DFT results

We ran HSEsol on tetragonal Na2 O1 Sb2 Ti2 (I4/mmm) and found that its lattice constant a is 4.121 Å and its lattice constant c is 16.453 Å. Measurements on it find a = 4.144, c = 16.561 Å.

When YAP (yttrium orthoaluminate) is calculated with BEEF-vdW, the computed least direct gap is 5.72 eV.

When fluorite-type lutetium dihydride (Fm-3m) is calculated with HSE06+D3, the lattice constant a is 4.954 Å. Measurements on it find a = 5.033 Å (fluorite type).

We ran RPBE on D03 Fe3Ga and found that its net moment is 1.66 μB/atom.

We ran r2SCAN0 on sphalerite zinc telluride and found that its Debye temperature is 234 K. In experiments on it, the Debye temperature is 226 K (sphalerite, 0 K).

We ran G0W0@PBE on monoclinic zinc diarsenide (P21/c) (at the r2SCAN geometry) and found that its computed band gap is 0.80 eV. Measurements on it find a band gap of 1.05 eV (monoclinic, exciton optical spectroscopy).

We ran SCAN on powellite (calcium molybdate) (remark: without LO-TO splitting) and found that its top optical phonon is 897 cm-1. When it is measured, the highest zone-centre phonon is 879 cm⁻¹ (spontaneous Raman).

When half-Heusler HfNiSn (F-43m) is calculated with DFT-r2SCAN, the isotropic shear modulus is 86.5 GPa, the isotropic Young's modulus is 215 GPa, the isotropic Poisson's ratio is 0.242, the elastic constant C11 is 265 GPa, the elastic constant C12 is 75.1 GPa and the elastic constant C13 is 75.1 GPa. Experiment gives it a shear modulus of 65.9 GPa (half-Heusler, isotropic polycrystal, printed as c44, RUS), a Young's modulus of 161.1 GPa (half-Heusler, polycrystal, hot-pressed, RUS) and a Poisson's ratio of 0.223 (half-Heusler, polycrystal, RUS).

When vacancy-ordered double perovskite cesium tellurium bromide is calculated with vdW-DF2, the lattice constant a is 11.258 Å. Measurements on it find a = 10.919 Å (cubic).

When orthorhombic calcium metagermanate perovskite is calculated with r2SCAN+D3, the lattice constant a is 5.267 Å, the lattice constant b is 7.426 Å and the lattice constant c is 5.245 Å. In the lab, CaGeO3 (Pnma) shows a = 5.27 Å (single crystal, 295 K, single-crystal XRD, on the paper's own axes).

When orthorhombic titanium oxybromide (Pmmn) is calculated with BEEF-vdW, the lattice constant a is 3.538 Å, the lattice constant b is 3.856 Å and the lattice constant c is 8.894 Å. In the lab, TiOBr (Pmmn) shows a = 3.487, b = 3.787, c = 8.529 Å (diffraction, on the paper's own axes).

We ran DFT-r2SCAN on CdIn2S4 (Fd-3m) and found that its static permittivity is 12.6. As measured, it has a static permittivity of 17.

We ran DFT-PBEsol on ScF3 (Pm-3m) and found that its elastic constant C33 is 253 GPa, its elastic constant C44 is 18.4 GPa and its elastic constant C66 is 18.4 GPa.

When half-Heusler titanium cobalt antimonide is calculated with MS2, the net moment is 0.00 μB/atom.

We ran DFT-r2SCAN on SmScO3 (Pnma) and found that its volume is 12.7 Å³/atom. As measured, it has a volume of 12.70 Å³/atom (diffraction).

When hexagonal Ni12 P7 Yb2 (P-6) is calculated with HSE06+D3, the spin moment of Ni is 0.26 μB.

We ran HSE06, corrected for spin-orbit coupling on B2 IrAl and found that its energy of formation is -1.14 eV/atom. In experiments on it, the formation enthalpy is -0.9613 eV/atom (powder, direct synthesis calorimetry).

When BaYb2CuO5 (Pnma) is calculated with DFT-r2SCAN, the cohesive energy is 5.45 eV per atom.

We ran vdW-DF2 on CsCl-type TmCd (Pm-3m) and found that its volume is 26.9 Å³/atom. Measurements on it find a volume of 24.21 Å³/atom (diffraction).

We ran r2SCAN+D4 on tetragonal lead titanate and found that its computed band gap is 2.11 eV.

We ran BEEF-vdW on 211 MAX phase Nb2AlC (remark: the same as without the splitting, since it is a metal in BEEF-vdW) and found that its highest phonon at Γ with LO-TO splitting is 627 cm⁻¹.

We ran B3LYP on rhombohedral Ca3 Li1 O6 Os1 (R-3c) and found that its spin moment of Os is 1.39 μB. When it is measured, the ordered moment is 2.2 μB (for Os, neutron powder diffraction).

We ran LAK on inverse Heusler Fe2CoGa and found that its spin moment of Fe is 3.00 μB and its spin moment of Co is 1.86 μB.

We ran vdW-DF-cx on rock-salt silver fluoride (Fm-3m) and found that its TO phonon at Γ is 191 cm⁻¹. Experimentally, it has a zone-centre TO phonon of 5.1 THz, or 170 cm⁻¹ (NaCl structure).

When hexagonal C2 Ge1 Ti3 (P63/mmc) is calculated with HSEsol, the volume is 11.8 Å³/atom.

We ran PBE0 on cubic Ce1 Os4 P12 (Im-3) and found that its elastic constant C33 is 381 GPa, its elastic constant C44 is 132 GPa and its elastic constant C66 is 132 GPa.

We ran rVV10 on half-Heusler TiPtSn and found that its energy of formation is -0.75 eV/atom.

We ran PBE+D3 on alpha-bismuth oxide and found that its longitudinal speed of sound is 3.39 km/s, its transverse speed of sound is 1.86 km/s and its Debye temperature is 239 K. In the lab, it shows a Debye temperature of 316 K (α).

We ran vdW-DF3-opt2 on tetragonal Cd1 I6 Tl4 (P4/mnc) and found that its lattice constant a is 9.125 Å and its lattice constant c is 9.637 Å. In experiments on it, a = 9.232, c = 9.601 Å (293 K, diffraction).

When tetragonal red lead (P42/mbc) is calculated with vdW-DF-cx, the volume is 18.6 Å³/atom. Experimentally, it has a volume of 18.20 Å³/atom (293 K, diffraction).

When Cu2ZnGeSe4 (I-4) is calculated with r2SCAN0, the computed band gap is 2.13 eV. When it is measured, the band gap is 1.38 eV (powder, diffuse reflectance).

We ran r2SCAN0 on zinc-blende copper(I) bromide and found that its TO phonon at Γ is 133 cm⁻¹. In experiments on CuBr (F-43m), the zone-centre TO phonon is 128 cm⁻¹ (zincblende, k = 0).